Calculated properties

compound  symmetry  case  functional  remark  result  experimental value
W2Mo2S5Se3  P3m1  Cl substituting for S (site 4 of 5), 1 in 15  DFT (LDA)  doubtful: it includes the strain energy of another functional's geometry  substitution energy 1.40 eV  -
monoclinic Ba4 Cd3 O4 Se4 Zn1  No. 6  -  DFT-r2SCAN  -  volume 24.1 Å³ per atom  -
orthorhombic molybdenum hemicarbide(010) surface  -  9.1 Å film  DFT-PBE  -  surface energy 2.97 J/m²  -
TiNi2Al3  P-3m1  (10-10) surface, 9.7 Å film  DFT-PBEsol  -  density of states within about 0.2 eV of the Fermi level 0.730 states/eV per atom  -
galena (PbS)  Fm-3m  -  HSEsol  -  computed smallest direct gap 0.646 eV  smallest direct gap = 0.41 eV (rocksalt, 300 K, direct)
GaS  R3m  sheet, 4 layers  PBE+D3(BJ)  doubtful  electron affinity 3.90 eV  -
orthorhombic S1 Se2 Zn3  No. 36  -  revPBE  doubtful: it includes the strain energy of another functional's geometry  energy of formation -0.68 eV per atom  -
hexagonal Ge1 Pd6 Si2(101̄0) surface  No. 189  17.0 Å film  DFT-r2SCAN  -  work function 4.66 eV  -
t-hafnium(IV) oxide  -  -  DFT-PBEsol  -  lattice constant a 3.570 Å; lattice constant c 5.141 Å; density 10.67 g/cm³  HfO2 (phase not stated): density = 10.108 g/cm³ (X-ray diffraction)
monoclinic Pb3 S5 Se1 Sn3  No. 8  -  DFT-r2SCAN  -  energy of formation -0.55 eV per atom  -
monoclinic Al1 Cu3 In2 O6(100) surface  No. 12  15.2 Å film  RPBE  -  electron affinity 4.23 eV  -
zincblende SiGe(110) surface  -  11.8 Å film, hydrogen-capped  DFT-r2SCAN  -  electron affinity 3.37 eV  -
orthorhombic As1 Ge1 Se1  No. 52  two-dimensional structure, 3 layers  PBEsol+D3(BJ)  -  electron affinity 4.04 eV  -
orthorhombic Co1 Cu1 Ir1 Ni1(110) surface  No. 25  6.4 Å film  DFT-PBE  doubtful  net moment 0.78 μB per atom  -
Hf3Si2  P4/mbm  (100) surface, 10.5 Å film  DFT-PBEsol  -  density of states within about 0.2 eV of the Fermi level 0.866 states/eV per atom  -
rhombohedral Mg1 Te5 Zn4(112̄0) surface  No. 160  4.4 Å film  DFT-PBE  -  mean distance to the nearest neighbour 2.613 Å; distance between the film's outermost nuclei 2.937 Å; shortest distance between two atoms 2.592 Å  -
hexagonal La2 Sn1(101̄0) surface  No. 194  14.7 Å film  DFT-PBE  -  density of states within about 0.2 eV of the Fermi level 1.448 states/eV per atom  -
orthorhombic Al5 As4 P1(100) surface  No. 44  8.0 Å film  DFT (LDA)  doubtful: it includes the strain energy of another functional's geometry  surface energy 0.93 J/m²  -
perovskite KMgF3  Pm-3m  -  DFT (LDA)  doubtful  hole mass (harmonic mean over directions) 2.317 m_e  -
rhombohedral Al1 In2 N7 Sc4  No. 160  neutral N vacancy defect (VN) (site 4 of 7), 42-atom cell, from the pure elements  DFT-PBEsol  doubtful: it includes the strain energy of another functional's geometry  defect formation energy 4.53 eV  -
tetragonal C1 N1 Zr2(110) surface  No. 123  13.8 Å film  PW91  -  density of states at the Fermi level 0.255 states/eV per atom  -
RhSb2Se8  P-1  -  DFT-PBE  -  volume 25.5 Å³ per atom  -
AgCuAl3  P3m1  (11-20) surface, 6.3 Å film  PET-OMat-S (machine-learned potential)  -  surface energy 0.83 J/m²  -
In2GaS4  P3m1  sheet, 1 layer  PBEsol+D3(BJ)  doubtful  work function 4.17 eV  -
rhombohedral Hf2 Mg1 O6 Zn1  No. 146  -  DFT-PBE  -  volume 11.8 Å³ per atom  -
MgSiN2  P3m1  -  SevenNet-0 (machine-learned potential)  -  energy of formation -0.91 eV per atom  -
monoclinic Hf1 S4 Sn1  No. 12  two-dimensional structure, 3 layers  PBE+D3(BJ)  -  ionization potential 6.48 eV  -
tetragonal Ge1 O4 Si1  No. 109  -  PBE+D3  doubtful: it includes the strain energy of another functional's geometry  energy of mixing from SiO2 and GeO2 in the P42/mnm structure 23.76 meV/atom  -
monoclinic Hf1 Pt1 S4  No. 10  two-dimensional structure, 2 layers  PBE+D3(BJ)  doubtful: the cells may differ in a second way, such as a distortion that only some of them made, so their differences needn't come from the stated change  ionization potential 6.11 eV  -
monoclinic Hf1 S8 Sn1 Zr2  No. 8  -  r2SCAN+D3(BJ)  -  mean spacing of the layers 5.886 Å  -
tetragonal Pb2 S1 Se1(110) surface  No. 99  12.3 Å film  DFT-r2SCAN  -  computed smallest direct gap 1.591 eV  bulk PbS0.5Se0.5 (alloy, Fm-3m): band gap = 0.33 eV (300 K)
monoclinic Ag3 Se2 Tl1  No. 12  -  LAK  -  volume 26.4 Å³ per atom  -